Calculations on Ta$_{3}$MoSe$_{8}$ in Imm2 (+0.5% [100] uniaxial strain) with rev-vdW-DF2 yield a volume per atom of 21.8 Å^3/atom.
Calculations on C2H6O6 in P21/c with r2SCAN+D3(BJ)-ATM yield a volume per atom of 8.1 Å^3/atom. In experiments on it, the volume is 8.74 Å³/atom (100 K, diffraction).
Calculations on PdTe in Fm-3m with DFT-LDA (remark: doubtful: it includes the strain energy of another functional's geometry) yield a ΔE (vs. P63/mmc phase) of 94.89 meV atom⁻¹.
Calculations on HfIr$_{2}$Cu in P4/mmm with r2SCAN meta-GGA yield a compression modulus of 248 GPa.
With PET-OMat-S (machine-learned potential), we obtain for MoMnAs in P-43m (uniaxial strain ∥ [110]: +1.5%, transverse dimensions constant) an energy difference ΔE with respect to the unstrained lattice of 2.712 meV atom⁻¹ and a uniaxial stress (+ tensile, − compressive) of 3.651 GPa.
Calculations on C$_{3}$H$_{5}$I$_{5}$NNb in Pna2$_{1}$ with r2SCAN+D3(BJ) yield a volume per atom of 24.0 Å^3/atom.
With r2SCAN+D3(BJ), we obtain for LaFI$_{2}$ in R3m (remark: doubtful: two programs disagree under rev-vdW-DF2) a CBM effective mass of 1.34 m_0.
Calculations on Pb$_{4}$Sn$_{2}$S$_{3}$Te$_{3}$ in P3m1 with GW (G0W0 from HSE06) yield a calculated bandgap energy of 0.54 eV.